Q: What does SevenNet-l3i5 (machine-learned potential) give for Cs$_3$HO$_4$S in P$\bar{4}$3m?
A: The lowest optical phonon at the zone centre (negative if imaginary) is 26.84 cm⁻¹.

Q: What does DFT-r2SCAN give for wolframite-type MgO$_4$W ((001)-plane biaxial strain: -0.5%)?
A: The energy relative to the unstrained cell is 0.601 meV/atom and the mean in-plane stress, positive in tension is -1.422 GPa.

Task: estimate the OFR2 result for B$_3$V$_2$Zr$_2$ in C2/m ((010)-plane biaxial strain: +2%).
Answer: density of states within about 0.2 eV of the Fermi level 0.692 states/eV per atom

Q: What does AM05 give for L12 Pt$_3$Sn in Pm$\bar{3}$m (under uniaxial strain of -2% in the [111] direction)?
A: The density of states within about 0.2 eV of the Fermi level is 0.308 states/eV per atom, the mean Fermi velocity is 3.069 10⁵ m/s, the energy relative to the unstrained cell is 4.464 meV/atom and the uniaxial stress, positive in tension is -4.556 GPa.

Task: estimate the PET-OMAD-S (machine-learned potential) result for ordered RuAs$_{1.5}$P$_{0.5}$ in Pm ((001)-plane biaxial strain: -1.2%).
Answer: volume 15.7 Å³/atom

Task: estimate the DFT (LDA) result for OS$_2$Sc$_2$ in P4/nmm.
Answer: volume 16.2 Å³/atom

Task: estimate the DFT-PBEsol result for N$_6$Zn in C2 ((001)-plane biaxial strain: -3%).
Answer: calculated band gap 3.14 eV

Task: estimate the PET-OMat-S (machine-learned potential) result for B$_2$Ir$_3$U in P6/mmm (under uniaxial strain of +0.5% in the [0001] direction).
Answer: volume 13.6 Å³/atom
Experiment gives unstrained B2Ir3U (P6/mmm) a volume of 13.24 Å³/atom (diffraction).

Q: What does DFT-r2SCAN give for Mo$_{15}$Ti in Pm$\bar{3}$m?
A: The longitudinal speed of sound in a polycrystal is 6.592 km/s, the transverse speed of sound in a polycrystal is 3.542 km/s and the elastic Debye temperature is 471.3 K.

Task: estimate the DFT-r2SCAN result for Ir$_2$La$_3$Rh$_2$Zr in P4mm.
Answer: density of states within about 0.2 eV of the Fermi level 0.559 states/eV per atom

Q: What does DFT-HSE06 give for triclinic CaGe$_2$O$_5$ ((001)-plane biaxial strain: -2.25%)?
A: The calculated band gap is 4.88 eV.

Task: estimate the DFT-PBEsol result for GeN$_4$SiSn$_2$ in I$\bar{4}$ (same cell size and shape as Zn$_2$GeSiN$_4$).
Answer: density of states within about 0.2 eV of the Fermi level 0.284 states/eV per atom

Q: What does DFT-PBEsol give for As$_2$Fe$_3$O$_8$ in P$\bar{1}$ (+2% (001) biaxial strain, out-of-plane dimension fixed) (remark: doubtful: two programs disagree under PBEsol)?
A: The energy relative to the unstrained cell is 6.641 meV/atom.

Task: estimate the DFT-PBEsol result for BFe$_5$Ge$_2$ in I4/mcm (+3% (100) biaxial strain, out-of-plane dimension fixed) (remark: doubtful).
Answer: energy relative to the unstrained cell 22.11 meV/atom

Task: estimate the DFT-PBEsol result for CdPb$_2$S$_4$Sn in P4mm.
Answer: lowest optical phonon at the zone centre (negative if imaginary) -38.31 cm⁻¹

Q: What does DFT (LDA) give for CClF$_3$ in Cmc2$_1$ (at 1.5 GPa)?
A: The volume is 12.7 Å³/atom.

Task: estimate the MS-B86bl result for In$_3$Ti$_4$W in P4/mmm (remark: doubtful: it includes the strain energy of another functional's geometry).
Answer: formation energy -0.18 eV/atom

Q: What does vdW-DF-cx give for BiLaS in P4/nmm ((001)-plane biaxial strain: -1.6%) (remark: doubtful: the k-mesh, or the interpolation on it, may be too coarse)?
A: The density of states within about 0.2 eV of the Fermi level is 0.106 states/eV per atom.

Q: What does DFT-HSE06 give for InO$_2$Sb in R$\bar{3}$m?
A: The volume is 15.8 Å³/atom.

Q: What does DFT-PBEsol give for hexagonal Si$_2$W in P6$_2$22 (under uniaxial strain of -1.6% in the [1$\bar{1}$00] direction)?
A: The volume is 13.2 Å³/atom.
In the lab, unstrained Si2W (I4/mmm) shows a volume of 13.48 Å³/atom (diffraction).

Task: estimate the DFT-HSE06 result for KAlSiO4 in I-4 (-1% biaxial strain in the (001) plane).
Answer: calculated smallest direct gap 6.464 eV, median energy of the optical transitions 15.34 eV, energy relative to the unstrained cell 1.183 meV/atom and mean in-plane stress, positive in tension -1.028 GPa

Q: What does DFT-PBEsol give for Ni7Si in P-6m2?
A: The net magnetic moment is 0.27 μB/atom.

Task: estimate the SevenNet-l3i5 (machine-learned potential) result for Bi$_2$CdK$_2$Rb$_2$ in R$\bar{3}$m ((10$\bar{1}$0)-plane biaxial strain: +1%).
Answer: volume 52.6 Å³/atom

Q: What does DFT-r2SCAN give for RhAl2 in I4/mmm?
A: The volume is 14.0 Å³/atom.